At the PBEsol level, face-centered cubic iridium ([001], [110] shear strain component = +4.5%) shows a bulk resistivity at room temperature of 4.7 uOhm cm. When unstrained Ir (fcc, Fm-3m) is measured, the resistivity is 4.7 μΩ cm (298 K).
At the PBEsol level, Ca3SiN [Pm-3m] shows an electronic density of states near the Fermi level (within about 0.2 eV) of 0.757 states/eV per atom, a Drude ħω_p (rms average over x, y and z) of 2.852 eV and a ρ × λ (directional average) of 18.52 10⁻¹⁶ Ω m².
According to r2SCAN, rhombohedral InBP$_2$ [R$\bar{3}$m] has an electronic density of states near the Fermi level (within about 0.2 eV) of 0.356 states/eV per atom, a mean Fermi speed of 9.541 10⁵ m/s, a Drude ħω_p (rms average over x, y and z) of 8.407 eV, a Drude plasma frequency for light polarized in the basal plane of 8.164 eV, a ħω_p,c of 8.872 eV and a ρ × λ (directional average) of 7.917 10⁻¹⁶ Ω m².
According to r2SCAN, Ba [Im-3m] (-2.4% uniaxial strain along [111]) has a bulk resistivity at room temperature of 24.7 uOhm cm. When unstrained Ba (Im-3m) is measured, the resistivity is 36 μΩ cm (293 K, electrical conductivity).
At the PBEsol level, fluorite-type LuH2 [Fm-3m] shows an EPC constant λ of 0.271 and an electron mean free path at room temperature of 11.77 nm.
According to r2SCAN, tetragonal hafnium niobium nitride HfNb$_2$N$_3$ [I4/mmm] has a ρλ along the c-axis of 261.9 10⁻¹⁶ Ω m².
According to PBE, L12 ScGa$_3$ (cell parameters taken from ScAl$_3$) has a calculated electronic band gap of 0.00 eV. In the lab, unstrained ScGa3 (Pm-3m) shows a band gap of 0 eV (a metal, no gap).
At the PBEsol level, cubic zinc(II) oxide (ZnO) [F$\bar{4}$3m] (under 6 GPa) shows an atomic volume of 11.3 Å3/atom. As measured, ZnO (P63mc) at ambient pressure has a volume of 11.90 Å³/atom (293 K, diffraction).
According to r2SCAN, face-centered cubic hafnium has an EPC constant λ of 0.984 and an electron mean free path at room temperature of 2.605 nm. When Hf (P63/mmc) is measured, the electron–phonon coupling constant is 0.34 (by McMillan's formula).
At the r2SCAN level, zinc-blende BP [F-43m] shows an a-axis length of 4.532 angstrom, a mass per unit volume of 2.982 g/cc, a mean nearest-neighbour distance of 1.962 angstrom and a minimum distance from B to any other atom of 1.962 angstrom. As measured, it has a = 4.54 Å (300 K) and a density of 2.9 g/cm³.
According to PET-OMat-S (machine-learned potential), NaCl-type barium sulphide ((111) in-plane biaxial strain of +1.5%) has an atomic volume of 34.2 Å3/atom. In the lab, unstrained BaS (Fm-3m) shows a volume of 32.58 Å³/atom (diffraction).
At the PBEsol on HSE06 bands with spin–orbit coupling level, HP3-silicon disulfide shows a basal-plane hole mobility at room temperature of 23.84 cm²/Vs, a hole mobility parallel to c at room temperature of 22.14 cm²/Vs, a mean μ$_p$ within the strained plane at room temperature of 23.84 cm²/Vs and a μ$_p$ normal to the strained plane at room temperature of 22.14 cm²/Vs.